{"compound": "CoB", "space_group": "I41/amd", "method": "DFT-LDA", "electronic DOS in a window of about ±0.2 eV centered on the Fermi energy [states/eV per atom]": 0.730}
{"compound": "FeRh₄ZnSn₂ intermetallic", "space_group": "P4/mmm, #123", "method": "r2SCAN meta-GGA", "remark": "not the ground state", "electronic DOS in a window of about ±0.2 eV centered on the Fermi energy [states/eV per atom]": 0.460, "spin polarisation of the electronic states near the Fermi level [%]": -48.13, "largest atomic spin magnetic moment [Bohr magnetons]": 3.410, "M_orb for the most magnetic atomic species [Bohr magnetons]": 0.067}
{"compound": "V₂WNb₂ intermetallic", "space_group": "R3̄m, #166", "method": "DFT-LDA", "electronic DOS in a window of about ±0.2 eV centered on the Fermi energy [states/eV per atom]": 1.283}
{"compound": "Ge2 Ir1 Pt1 Si2", "space_group": "R3̄m, #166", "method": "DFT (PBEsol)", "electronic DOS in a window of about ±0.2 eV centered on the Fermi energy [states/eV per atom]": 0.212}
{"compound": "TiCo₄Al₃ intermetallic", "space_group": "I4/mmm, #139", "method": "PBEsol+SOC", "electronic DOS in a window of about ±0.2 eV centered on the Fermi energy [states/eV per atom]": 0.645, "largest atomic spin magnetic moment [Bohr magnetons]": 0.276, "maximum absolute local orbital moment [Bohr magnetons]": 0.006}
{"compound": "cadmium manganese rhenium oxide Cd₂MnReO₆", "space_group": "Fm3̄m, #225", "method": "r²SCAN-L", "remark": "doubtful", "electronic DOS in a window of about ±0.2 eV centered on the Fermi energy [states/eV per atom]": 0.432, "spin polarisation of the electronic states near the Fermi level [%]": -3.59, "largest atomic spin magnetic moment [Bohr magnetons]": 2.860}
{"compound": "Sc₆CuGa₂ intermetallic", "space_group": "P6̄2m, #189", "method": "DFT (PBEsol)", "remark": "doubtful: the average over energy may be far from the value at the Fermi level itself, and can even change the other way", "electronic DOS in a window of about ±0.2 eV centered on the Fermi energy [states/eV per atom]": 1.538}
{"compound": "Cr₄Mo₃ intermetallic", "space_group": "C2/m, #12", "system": "+2.25% equibiaxial strain in (001)", "method": "r2SCAN meta-GGA", "electronic DOS in a window of about ±0.2 eV centered on the Fermi energy [states/eV per atom]": 0.707, "energy relative to the unstrained structure [meV/atom]": 18.88, "direction-averaged in-plane stress σ_ip (positive for tension) [GPa]": 9.846}
{"compound": "yttrium scandium oxide Y₆Sc₂O", "space_group": "Fm3̄m, #225", "method": "LAK", "electronic DOS in a window of about ±0.2 eV centered on the Fermi energy [states/eV per atom]": 1.477}
{"compound": "Mo₅Ni₂ intermetallic", "space_group": "C2/m, #12", "method": "optB88-vdW", "electronic DOS in a window of about ±0.2 eV centered on the Fermi energy [states/eV per atom]": 0.836}
{"compound": "K2NiF4-type La₂NiO₄", "system": "ε = +4.5% along [001], all other strain components zero", "experiment": "unstrained La2NiO4 (phase not stated): ordered moment 1.68 μB (for Ni, neutron diffraction)", "method": "r2SCAN meta-GGA", "remark": "not the ground state", "electronic DOS in a window of about ±0.2 eV centered on the Fermi energy [states/eV per atom]": 0.110, "spin polarisation of the electronic states near the Fermi level [%]": -48.98, "largest atomic spin magnetic moment [Bohr magnetons]": 1.661, "uniaxial stress (tension positive) [GPa]": 11.15}
{"compound": "cadmium tin zinc selenide Cd₂Sn₂ZnSe₅", "space_group": "R3m, #160", "system": "under an applied pressure of 4.5 GPa", "method": "DFT-LDA", "electronic DOS in a window of about ±0.2 eV centered on the Fermi energy [states/eV per atom]": 0.103}
{"compound": "B3 Ga2 N1 P4", "space_group": "R3m, #160", "method": "BLYP", "electronic DOS in a window of about ±0.2 eV centered on the Fermi energy [states/eV per atom]": 0.050}
{"compound": "In₂CuSn intermetallic", "space_group": "Fm3̄m, #225", "system": "under an applied pressure of 4 GPa", "method": "r2SCAN meta-GGA", "electronic DOS in a window of about ±0.2 eV centered on the Fermi energy [states/eV per atom]": 0.502}
{"compound": "chromium iridium telluride CrIrTe", "space_group": "Cmcm, #63", "method": "rVV10", "electronic DOS in a window of about ±0.2 eV centered on the Fermi energy [states/eV per atom]": 0.436, "G_H [GPa]": 43.60, "E_VRH [GPa]": 104.0, "Voigt-Reuss-Hill Poisson ratio ν_VRH": 0.193}
{"compound": "trimanganese silicide", "space_group": "P6₃/mmc, #194", "system": "up-up-down spin configuration", "experiment": "Mn3Si (Fm-3m): ordered moment 0.19 μB (single crystal, for Mn, single-crystal neutron diffraction)", "method": "DFT-LDA", "electronic DOS in a window of about ±0.2 eV centered on the Fermi energy [states/eV per atom]": 1.356, "spin polarisation of the electronic states near the Fermi level [%]": 12.65, "largest atomic spin magnetic moment [Bohr magnetons]": 0.993}